Computed values

Within DFT (PBEsol), a (100) slab of ZrSiTe (space group P4/nmm, No. 129) (9.2 Å film) is found to have a work function of 4.4 eV. A (110) slab of B1 BaS (13.7 Å film) was studied in BLYP+D3(BJ), where its electron affinity equals 1.1 eV. Experiment gives BaS (cubic, Fm-3m) an electron affinity of 0.84 eV (800 K). Within SevenNet-0 (machine-learned potential), neutral interstitial O (O_i) in ordered InAl0.5Ga0.5O3 (space group R3, No. 146) (40-atom cell, from the pure elements) is found to have a formation energy of 2.1 eV. Within DFT (PBE), a (110) slab of chalcopyrite ZnSnAs2 (space group I-42d, No. 122) (4.1 Å film) is found to have an electron affinity of 4.2 eV. Within PBE0@PBE, a (100) slab of CsCNS (space group Pnma, No. 62) (4.0 Å film) is found to have an ionization energy of 7.0 eV. A sheet of SbPO4 (space group P21/m) (2 layers) was studied in PBE+D3(BJ), where its mean distance to the nearest neighbour equals 1.628 Å, its height between the outermost atoms equals 8.280 Å and its mean spacing of the layers equals 5.144 Å. Within DFT (PBE), a (001) film of Rh (about 12 Å thick, with Co for the outermost Rh) is found to have a magnetic moment of 0.8 μB per atom. Within DFT (PBE), CuAl2-type CrSb2 is found to have a volume of 21 Å³ per atom. As measured, CrSb2 (Pnnm) has a volume of 22.59 Å³/atom (diffraction).